Computed values

When C16H6F4N2O2 (P21/c) at ambient pressure is measured, the volume is 10.29 Å³/atom (100 K, diffraction). Calculations on C16H6F4N2O2 (P21/c) (at p = 2 GPa) with optPBE-vdW yield a cell volume per atom of 9.4 Å³/atom.
Calculations on ScMg2SbO6 (R3) with SevenNet-0 (machine-learned potential) yield a cell volume per atom of 11.4 Å³/atom.
With vdW-DF3-opt2, we obtain for ordered Mg0.5Zn0.5S (P-4m2) ((001)-plane biaxial strain: +1.5%, cell clamped out of plane) a lowest Γ-point phonon frequency excluding acoustic modes (imaginary reported as negative) of 105.8 cm⁻¹.
Calculations on C6F4I2 (P21/c) with rVV10 yield a hole effective mass (harmonic mean over directions) of 1.617 m₀.
Calculations on Au2Rh7 (P-31m) with LDA yield an E_f of 0.14 eV per atom.
With PBEsol, we obtain for Ga5P2AsSb2 (Imm2) a cell volume per atom of 23.8 Å³/atom.
With HSE06, we obtain for BaTa2S6 (C2/m) a calculated band gap of 2.00 eV.
With r2SCAN, we obtain for ordered PtNiGe0.5Si1.5 (Pm) a calculated band gap of 0.00 eV.
With PET-MAD-S 1.6 (machine-learned potential), we obtain for RbMgAuTe2 (Cmme) an arithmetic mean of the Voigt and Reuss shear moduli of 5.98 GPa, a Hill-averaged Young's modulus of 16.18 GPa, a Poisson's ratio (Voigt–Reuss–Hill average) of 0.352, a longitudinal wave velocity of the polycrystalline aggregate of 2.186 km s⁻¹, a speed of sound (shear waves, polycrystal) of 1.045 km s⁻¹ and a Debye temperature from elastic constants of 108.0 K.
With HSE06, we obtain for CuAuRb2Se2 (C2/m) a calculated band gap of 2.32 eV.
Calculations on CdPb4S3Se2 (R3m) ((11-20) biaxial strain, ε = -0.75%) with HSE06 yield a calculated direct band gap of 0.956 eV, an E_strain of 0.862 meV atom⁻¹ and an average in-plane normal stress (+ tensile, − compressive) of -0.649 GPa.
With PBEsol+DMFT, we obtain for AlPd3 (Pm-3m) (with the lattice vectors of Pd3Sn) a calculated band gap of 0.00 eV.
Calculations on MgGeZn4O6 (P3) (with the lattice vectors of MgCdZn4O6) with PBEsol (remark: doubtful: a control may not isolate what it is meant to, or may not be quite as described) yield an effective mass of electrons of 0.94 m₀.
With SevenNet-0 (machine-learned potential), we obtain for Mn2Ni5Sb (I4/mmm) (remark: doubtful: it relaxed to a cell whose proportions differ from the given one's by over 8%) a compression modulus of 167 GPa.
Calculations on MnH12TeO9 (R3) (at p = 3 GPa) with TPSS yield a magnetic moment per atom of 0.22 μB per atom.
With SevenNet-0 (machine-learned potential), we obtain for HgMn2Zn2STe4 (P1) a compression modulus of 43 GPa.
Calculations on ordered WVS2.5Te1.5 (P3m1) (with the lattice vectors of W2Mo2S5Te3) with HSE06+D3(BJ) yield a magnetic moment per atom of 0.17 μB per atom.
Calculations on ordered Sc3Mg0.5Zn0.5O (Fm-3m) ((110) biaxial strain, ε = +1.6%) with r2SCAN+D3(BJ) yield a cell volume per atom of 17.3 Å³/atom.
With SG4, we obtain for SnGa2Pt2 (P-3m1) an electronic DOS in a window of about ±0.2 eV centered on the Fermi energy of 0.237 states/eV per atom.
With PET-OMat-S (machine-learned potential), we obtain for NiCuCo4Ru6 (P3m1) a cell volume per atom of 12.7 Å³/atom.
Calculations on Zr2HfCr2S8 (C2/m) with HSE06 yield a calculated band gap of 0.00 eV.
With HSE06, we obtain for InAl4N2As3 (I-4m2) a Debye temperature from elastic constants of 412.7 K.
Calculations on Ru3PuB2 (P6/mmm) with PBEsol yield a cell volume per atom of 12.7 Å³/atom.
Calculations on Mn2FePt9 (P-3m1) with HSE06 yield an electronic DOS in a window of about ±0.4 eV centered on the Fermi energy of 0.420 states/eV per atom, a spin polarisation in the vicinity of the Fermi level of 11.24 % and a largest local magnetic moment (spin contribution) of 4.334 μB.